Simulation summary

crystal	space group	case	experimental value	functional	remark	result
Ag6 Ba2 La1	-	thin film exposing the (101̄0) face, about 7 Å thick ({11-20} on the underlying hexagonal axes), with Hg for the outermost Ag	-	DFT-HSE06	doubtful	density of states within about 0.2 eV of the Fermi energy 0.655 states/eV per atom
Nb1 Ru1 Ta1 W1	F4̄3m, #216	(110)-oriented surface, 6.7 Å film	-	r²SCAN+SOC	doubtful	density of states within about 0.2 eV of the Fermi energy 0.910 states/eV per atom
Co1 Ni3	R3̄m, #166	-	Co1 Ni3 (alloy, Fm-3m): ordered moment = 1.9 μB (for Co, neutron diffuse scattering)	DFT-r2SCAN	-	density of states within about 0.2 eV of the Fermi energy 1.066 states/eV per atom; average Fermi velocity 3.451 10⁵ m/s; spin polarization P close to the Fermi level -73.85 %; largest on-site spin moment 1.954 μ_B
Rh3 V1	P6₃/mmc, #194	(0001)-oriented surface, 12.8 Å film	-	r²SCAN+rVV10	-	density of states within about 0.2 eV of the Fermi energy 1.003 states/eV per atom
Au5 In1 Pd6	Immm, #71	(001)-oriented surface, 6.2 Å film	-	DFT-PBEsol	doubtful	density of states within about 0.2 eV of the Fermi energy 0.512 states/eV per atom
Hf2 Ir2 La1	I4/mmm, #139	(100)-oriented surface, 8.9 Å film	-	DFT-PBEsol	-	density of states within about 0.2 eV of the Fermi energy 1.202 states/eV per atom
Ga1 Ni2 Y2	Immm, #71	(100)-oriented surface, 8.3 Å film	-	DFT (LDA)	-	density of states within about 0.2 eV of the Fermi energy 0.868 states/eV per atom
Co1 Fe1 I1 P1	Pmm2, #25	freestanding sheet, 2 layers	-	rev-vdW-DF2	-	density of states within about 0.2 eV of the Fermi energy 0.621 states/eV per atom
molybdenum hemicarbide (Mo₂C)	Pnnm, #58	(110)-oriented surface, 10.4 Å film	-	DFT-r2SCAN	-	density of states within about 0.2 eV of the Fermi energy 0.594 states/eV per atom
Ni1 Pd1 Sn1	P2₁/m, #11	(001)-oriented surface, 12.4 Å film	-	SG4	-	density of states within about 0.2 eV of the Fermi energy 0.425 states/eV per atom
Ca1 N1 Ni1 P1	P4/nmm, #129	(100)-oriented surface, 7.2 Å film	-	DFT-r2SCAN	-	density of states within about 0.2 eV of the Fermi energy 0.405 states/eV per atom
C1 N1 P2 Ti4	P3̄m1, #164	(112̄0)-oriented surface, 6.3 Å film	-	DFT-HSE06	-	density of states within about 0.2 eV of the Fermi energy 0.329 states/eV per atom